Within DFT (PBEsol), the (010) N₆Sr surface [Fddd] (14.4 Å thick film) is found to have a computed smallest direct gap of 3.507 eV.
OPoTh [P4/nmm] was studied in HISS, where its computed smallest direct gap equals 1.447 eV and its hole mass (harmonic mean over directions) equals 0.302 m_e.
the (11-20) Cd₂MgSe₅Zn₂ surface [R3m] (6.2 Å thick film) was studied in HSE06 hybrid DFT, where its computed smallest direct gap equals 2.703 eV.
A (010)-cut slab of CaO₃ (t ≈ 9 Å, outermost O atoms replaced with Se) was studied in HSE12s, where its computed smallest direct gap equals 3.118 eV.
Within HSE12s, the (001) SeTe surface [P2₁2₁2₁] (16.8 Å thick film) is found to have a computed smallest direct gap of 1.016 eV. Experimentally, bulk Se0.5Te0.5 (alloy, P3121) has an optical gap of 0.75 eV (approximate, nominal composition, optical absorption).
A 2D sheet of cadmium(II) iodide (CdI₂) [P-3m1] (1 layer thick) was studied in HISS+SOC, where its computed smallest direct gap equals 3.797 eV. Measurements on CdI2 (P63mc) find a smallest direct gap of 3.8 eV (at an unstated temperature, by optical reflectivity, on a single crystal).
Within TASK, CdCl₆IrRb [P312] is found to have a computed smallest direct gap of 2.984 eV.
the (100) CdPb₃S₄ surface [Imm2] (6.1 Å thick film) was studied in HSE12+SOC, where its computed smallest direct gap equals 1.474 eV.
the (11-20) OSrTeZn surface [P6₃mc] (10.4 Å thick film) was studied in HSE06 hybrid DFT, where its computed smallest direct gap equals 3.147 eV.
Within DFT-LDA, a 2D sheet of SSeW [Pnma] (1 layer thick) is found to have a computed smallest direct gap of 1.702 eV. Experiment gives SSeW (alloy, P63/mmc) an optical gap of 1.77 eV (1 layer, micro-photoluminescence peak).
Within HSE06 hybrid DFT, the (010) Cu₂HgS₃SeSi surface [Cm] (7.8 Å thick film) is found to have a computed smallest direct gap of 2.203 eV.
Within DFT (PBEsol), the (11-20) BeMgSe₂ surface [P3m1] (11.6 Å thick film) is found to have a computed smallest direct gap of 2.861 eV.
Within TASK, FInO₃Se [P-1] is found to have a computed smallest direct gap of 5.306 eV.
Within HSE06 hybrid DFT, the (100) Bi₂Ca₂Cd surface [Cmc2₁] (9.5 Å thick film) is found to have a computed smallest direct gap of 0.544 eV.
Within GW (G0W0@PBEsol), the (10-11) As₂BaLi₄ surface [R-3m] (11.4 Å thick film) is found to have a computed smallest direct gap of 2.098 eV.
The (100) surface of Ca2Pd2Bi [C2/c] (9.7 Å film) was studied in r2SCAN meta-GGA, where its computed smallest direct gap equals 0.432 eV.
A (010)-cut slab of KLi₂Sb (film thickness ~14 Å, plane indexed on the ordered lattice, Na replacing the outermost Li atoms) was studied in DFT (PBEsol), where its computed smallest direct gap equals 0.483 eV.
BeZnS2 [Pna21] was studied in DFT-LDA, where its computed smallest direct gap equals 3.300 eV.
BrPoRh [C2/m] was studied in r²SCAN+D3(BJ), where its computed smallest direct gap equals 0.784 eV.
the (11-20) CuSe₂Y surface [P3m1] (4.0 Å thick film) was studied in HSE06 hybrid DFT, where its computed smallest direct gap equals 2.948 eV.
Within HSE06 hybrid DFT, the (110) face of beryllium dihydride (BeH₂) [I-42d] (11.1 Å thick film) is found to have a computed smallest direct gap of 5.630 eV.
Within HSE06 hybrid DFT, the (010) Cs₂H₅N surface [Cm] (4.4 Å thick film) is found to have a computed smallest direct gap of 3.261 eV.
Within HSE06 hybrid DFT, a (001)-cut slab of HfIn₂O₅ (film thickness ~11 Å, plane indexed on the ordered lattice, Sc replacing the outermost In atoms) is found to have a computed smallest direct gap of 4.519 eV.
Within HSE06 hybrid DFT, the (10-10) Ba₂S₃Sr surface [P-3m1] (7.6 Å thick film) is found to have a computed smallest direct gap of 3.241 eV.